monoclinic GeSn2N4 (P21/m, #11), +2% uniaxial strain along [001]
functional: AM05
E_strained − E_unstrained: 1.908 meV atom⁻¹
stress along the uniaxial loading direction (positive for tension): 2.050 GPa

orthorhombic Y3Sc3FeSb2 (Amm2, #38), +2% uniaxial strain along [010], other dimensions held
functional: DFT (r2SCAN)
computed Eg: 0.00 eV

PbSn2O3 (P21/m)
functional: HSE06@PBE
computed Eg: 0.70 eV

In2AlPSb2 (C2/m)
functional: PET-MAD-S 1.6 (machine-learned potential)
remark: without LO-TO splitting
highest phonon wavenumber at q = 0 (without LO–TO splitting): 454 1/cm

rhombohedral ScBi2FeO6 (R3, #146), +1.5% uniaxial strain along [0001]
functional: DFT (PBEsol)
remark: not the ground state
wavenumber of the lowest-lying optical phonon at the Brillouin zone centre (negative if imaginary): 82.30 1/cm

PdAs6H12O4 (C2/m)
functional: HSEsol
computed Eg: 1.76 eV

cubic RbSrLaTeO6 (F-43m, #216), +1.6% biaxial strain in the (111) plane
functional: DFT (PBE)
remark: doubtful: the cells may differ in a second way, such as a distortion that only some of them made, so their differences needn't come from the stated change
E_strained − E_unstrained: -1.036 meV atom⁻¹
average in-plane stress (tensile positive): 1.458 GPa

open-framework Si (Si24) (Cmcm)
functional: DFT (r2SCAN)
remark: doubtful: it includes the strain energy of another functional's geometry
energy per atom referenced to the I-43m structure: 2.04 meV atom⁻¹

hexagonal boron monophosphide (P63/mmc, #194)
functional: optB88-vdW
average volume per atom: 16.2 Å³ per atom
experimental value: BP (F-43m): volume = 11.68 Å³/atom (diffraction)

GeTiO4 (P312), -1% biaxial strain in the (0001) plane
functional: SevenNet-l3i5 (machine-learned potential)
average volume per atom: 22.0 Å³ per atom

In6GaAlN8 (P3m1), +3% biaxial strain in the (0001) plane
functional: DFT (LDA)
average volume per atom: 14.4 Å³ per atom

cubic Sr4Cl5F3 (P-43m, #215)
functional: HSE06@PBE
computed Eg^dir: 6.495 eV

tetragonal Fe2Co6NiSi3 (I4/mmm, #139), -1% uniaxial strain along [100]
functional: vdW-DF-cx
computed Eg: 0.00 eV

tetragonal HfZrSi2O8 (I-4m2, #119)
functional: optB88-vdW
computed Eg^dir: 4.984 eV

monoclinic CuPb3Se2Te2 (Pm, #6)
functional: DFT (r2SCAN)
formation energy per atom: -0.37 eV/atom

NbMoS4, atomically thin sheet, on the lattice of NbMoSe4
functional: RPBE
WF: 6.11 eV